Calculations on SSe2 (No. 5) with PBE+D3(BJ) yield a shortest Se–neighbor distance in the first coordination shell of 2.269 Å and a longest center-to-vertex distance in the Se coordination polyhedron of 2.434 Å.
With WC, we obtain for O4TaTi (No. 65) (+1.5% biaxial strain parallel to (100), zero out-of-plane strain) an electronic DOS in a window of about ±0.2 eV centered on the Fermi energy of 0.541 states/eV per atom, a spin polarization around the Fermi energy of 60.30 % and a largest local spin magnetic moment μ_spin of 0.535 Bohr magnetons.
Calculations on Ca2GeLaP (No. 99) with r2SCAN yield a D_calc of 3.230 g cm⁻³, an average nearest-neighbor distance ⟨dNN⟩ of 2.804 Å, a unit-cell parameter a of 4.862 Å, a c-axis length of 7.019 Å and a Ge-site bond length averaged over the 5 nearest neighbours of 2.780 Å.
With PBEsol, we obtain for In2GaSb3 (P3m1) (+3% biaxial strain in the (0001) plane, other dimensions held) (remark: doubtful) an electronic DOS in a window of about ±0.2 eV centered on the Fermi energy of 0.047 states/eV per atom and an E_strained − E_unstrained of 17.91 meV atom⁻¹.
With r2SCAN, we obtain for Ga2LiPd (No. 225) (pressure: 15 GPa) a lowest zone-centre optic mode frequency (negative when imaginary) of 186.1 cm⁻¹.
Calculations on Hf3S4Se2 (No. 164) with LDA yield a formation enthalpy of -1.6 eV/atom.
With r2SCAN, we obtain for Li2FeOF3 (P41) a calculated Eg sampled on the k-grid (possibly larger than the full-zone gap, set to 0 when less than 0.1 eV) of 2.08 eV.
Calculations on hydrophilite (CaCl2) with HSE06@PBE yield a calculated energy band gap of 6.9 eV. Measurements on it find a band gap of 10.5 eV (single crystal, XPS and quantum yield).
With PBE0@PBE, we obtain for Ba2HfO4 (No. 139) a calculated energy band gap of 5.8 eV.
Calculations on HfTe2 (No. 164) with LDA yield an electronic DOS in a window of about ±0.2 eV centered on the Fermi energy of 0.302 states/eV per atom.
With PBE+D3(BJ), we obtain for AlAsB3N3 (No. 25) a volume of 12 Å3/atom.
With PW91, we obtain for AsFeSY (No. 129) (without spin polarization) an electronic DOS in a window of about ±0.4 eV centered on the Fermi energy of 0.583 states/eV per atom.
Calculations on a 2D form of HfSSe with PBEsol yield a lowest zone-centre optic mode frequency (negative when imaginary) of 107.3 cm⁻¹.
With GW (G0W0 from PBE), we obtain for Hf3O8Sn (No. 123) a calculated smallest valence-to-conduction band gap at the same k-point of 2.767 eV.
With r2SCAN, we obtain for ORbSeY (No. 25) (remark: doubtful) an orientationally averaged effective hole mass (harmonic average) of 0.663 m_e.
Calculations on C4Ta2TiV (No. 12) (uniaxial strain ε = +2% along [010]) with PBEsol yield a volume of 10 Å3/atom.
With EAM (force field), we obtain for MoTi (No. 65) (+1% [010] uniaxial strain, lateral dimensions fixed) (remark: doubtful: it relaxed to a cell whose proportions differ from the given one's by over 8%) an E_strained − E_unstrained of 1.434 meV atom⁻¹ and a uniaxial stress σ (positive in tension) of 2.750 GPa.
With MACE-MPA-0 (machine-learned potential), we obtain for Co2NiRu2Si10 (No. 8) a bulk elastic modulus of 168 GPa.
With PBEsol, we obtain for a 2D form of OSn a VBM depth below vacuum of 5.5 eV.
With PBE, we obtain for CrMnP2 (No. 164) an electronic DOS in a window of about ±0.2 eV centered on the Fermi energy of 0.610 states/eV per atom, a Fermi velocity averaged over the Fermi surface of 2.863 10⁵ m/s, a spin polarization around the Fermi energy of -6.04 % and a largest local spin magnetic moment μ_spin of 1.526 Bohr magnetons.
With PBE+U+D3, we obtain for CsCuO (No. 63) a volume of 27 Å3/atom. In experiments on it, the volume is 25.60 Å³/atom (diffraction).
Calculations on CsCl-type BrRb (uniaxial strain ε = +0.75% along [110]) with PBEsol yield an E_strained − E_unstrained of 0.081 meV atom⁻¹ and a uniaxial stress σ (positive in tension) of 0.161 GPa.
With CHGNet 0.3.0 (machine-learned potential), we obtain for C2HfSi (No. 186) (uniaxial strain ε = -1.5% along [11-20]) an E_strained − E_unstrained of 1.647 meV atom⁻¹ and a uniaxial stress σ (positive in tension) of -3.061 GPa.
With SevenNet-0 (machine-learned potential), we obtain for C2Co3Fe3Pb2 (No. 47) a bulk elastic modulus of 141 GPa.